Simulation summary

With rVV10, we obtain for Mg3AlGaSe6 [R3m] a volume of 25.3 Å³ per atom.
Calculations on herzenbergite (tin monosulfide) (-1.5% uniaxial strain along [010]) with PET-MAD-S 1.6 (machine-learned potential) yield a volume of 25.3 Å³ per atom. In experiments on unstrained SnS (Pnma), the volume is 24.19 Å³/atom (diffraction).
Calculations on Ga$_3$P$_2$Sb [#119] (+1.6% biaxial strain in the (001) plane) with PET-OMat-S (machine-learned potential) yield a volume of 24.1 Å³ per atom.
Calculations on RbTaSCl$_4$ [#5] with PET-OMAD-S (machine-learned potential) yield a volume of 27.2 Å³ per atom.
With rev-vdW-DF2, we obtain for K2AgRhF6 [Fm-3m] a volume of 16.2 Å³ per atom.
Calculations on ZnAl$_2$GeN$_4$ [#6] with DFT-PBEsol yield a volume of 10.9 Å³ per atom.
With PET-OMat-S (machine-learned potential), we obtain for Mg3Au2Cu [Cmmm] a volume of 17.3 Å³ per atom.
Calculations on CdGaAlSTe2Se [P1] with DFT (r2SCAN) yield a volume of 28.7 Å³ per atom.
Calculations on InGa$_5$Bi$_6$ [#156] (-2% biaxial strain in the (0001) plane) with PET-OMAD-S (machine-learned potential) yield a volume of 31.9 Å³ per atom.
With hybrid DFT (HSE06), we obtain for chalcopyrite cadmium tin arsenide [#122] (-0.8% biaxial strain in the (110) plane) a volume of 28.0 Å³ per atom.
With DFT-PBEsol, we obtain for LiZrIrSn [#216] a volume of 16.5 Å³ per atom.
With vdW-DF3-opt2, we obtain for TaBiO5 [P4/n] a volume of 13.8 Å³ per atom.
With MS-PBEl, we obtain for Zr$_2$MoAu [#225] a volume of 19.0 Å³ per atom.
With hybrid DFT (HSE06), we obtain for BaGaGeF [#129] a volume of 22.3 Å³ per atom.
Calculations on NbMoW10 [P-1] with hybrid DFT (HSE06) yield a volume of 15.9 Å³ per atom.
Calculations on Mo2PtRh [I4/mmm] with DFT (LDA) yield a volume of 14.4 Å³ per atom.
Calculations on RbTaSI$_4$ [#5] with PET-OMAD-S (machine-learned potential) yield a volume of 36.3 Å³ per atom.
With DFT-PBEsol, we obtain for Pd2CdCu3 [P4/mmm] a volume of 13.7 Å³ per atom.
Calculations on CuGeAsTe [#160] with DFT (LDA) yield a volume of 23.7 Å³ per atom.
With hybrid DFT (HSE06), we obtain for Pb9Te2Se [C2/m] a volume of 32.4 Å³ per atom.
Calculations on TiVMo$_6$ [#123] with DFT (r2SCAN) yield a volume of 15.3 Å³ per atom.
Calculations on zinc-blende aluminum arsenide with WC yield a volume of 22.9 Å³ per atom. In the lab, AlAs (F-43m) shows a volume of 22.67 Å³/atom (diffraction).
Calculations on BaHOBr [#156] with DFT (LDA) yield a volume of 20.0 Å³ per atom.
With SevenNet-0 (machine-learned potential), we obtain for antiperovskite Ba3SnO [Pm-3m] a volume of 33.7 Å³ per atom. When it is measured, the volume is 32.34 Å³/atom (diffraction).
With GFN1-xTB (tight binding), we obtain for Al$_2$GaInP$_4$ [#8] a volume of 22.7 Å³ per atom.
With r²SCAN+D3(BJ)-ATM, we obtain for Mg$_2$Y$_3$In [#164] a volume of 26.7 Å³ per atom.
Calculations on BaNiO3 [P63mc] (+1.6% uniaxial strain along [1-100]) with MACE-MPA-0 (machine-learned potential) yield a volume of 13.8 Å³ per atom. In the lab, unstrained BaNiO3 (P63mc) shows a volume of 13.20 Å³/atom (diffraction).
With MACE-MPA-0 (machine-learned potential), we obtain for Ti$_2$GaN [#160] a volume of 13.1 Å³ per atom.
With DFT-PBEsol, we obtain for Ti2Pt2Ni2InAl [P-4m2] (at 6 GPa) a volume of 14.0 Å³ per atom.
With DFT (LDA), we obtain for InGaSSe [#31] a volume of 21.9 Å³ per atom.
Calculations on Ba$_4$AlGa$_3$O$_{10}$ [#42] with DFT (r2SCAN) yield a volume of 14.9 Å³ per atom.
Calculations on Ta₂MnVPt₄ [Cmmm] with HISS yield a volume of 15.3 Å³ per atom.